DFT results

| Crystal | Symmetry | System | lab value | Method | Remark | Result |
|---|---|---|---|---|---|---|
| Bi₁₁CrF₃₆ | C2 | (111̄) facet | - | DFT-r2SCAN | perhaps lowered by a distortion | surface energy per unit area 0.5 J/m^2 |
| perovskite barium zirconium trisulfide | - | - | band gap = 1.73 eV (perovskite, direct, UV-Vis and photoluminescence), band gap = 1.78 eV (powder, diffuse reflectance) | DFT-HSE06 | - | calculated lowest direct bandgap 1.82 eV; calculated band gap including spin-orbit coupling 1.77 eV |
| lithium metathiogermanate | Cmc2₁ | - | - | DD-RSH-CAM with spin-orbit coupling | - | calculated smallest vertical gap relative to the band gap E_g, both from DD-RSH-CAM 0.26 eV |
| silicon(IV) oxide | Ibam | iron-for-silicon substitution (Fe_Si) | - | the study of a defect (r²SCAN, against HSE06's band edges) | - | defect formation energy for a midgap Fermi level, minimized over the allowed atomic chemical potentials 1.21 eV |
| Gd₈Lu₇YO₂₄ | P1̄ | - | - | DFT-r2SCAN | - | bulk modulus B_0 158 GPa |
| Ag₂CdGeTe₃Se | Cm | - | - | DFT-HSE06 | - | calculated lowest direct bandgap 0.64 eV; calculated band gap including spin-orbit coupling 0.47 eV |
| BaGa₂As₂ | P2₁/c | - | - | DD-RSH-CAM with spin-orbit coupling | - | calculated bandgap 1.7 eV |
| K₃BS₃ | P2₁/c | - | - | DFT-HSE06 | - | calculated lowest direct bandgap 3.81 eV |
| NaNiPt₂O₆ | C2/m | (001) facet | - | RPBE | relaxed again to a volume 9% larger than its try's | DFT (RPBE) adsorption energy for O* 3.288 eV; ΔE_OOH* (RPBE) 3.88 eV; RPBE-calculated ΔE_ads(O) − ΔE_ads(OOH) -0.59 eV |
| RbYZnTe₃ | Cmcm | (010) facet | - | DFT-r2SCAN | - | ionization potential (IP) 3.2 eV |
| Mg4Hg3Sn | P4/mmm | - | - | DFT-r2SCAN | - | average volume per atom 21 Å^3/atom |
| Hf₄GaP | P4/mcc | (112) facet | - | r²SCAN+rVV10 | - | surface energy per unit area 2.3 J/m^2 |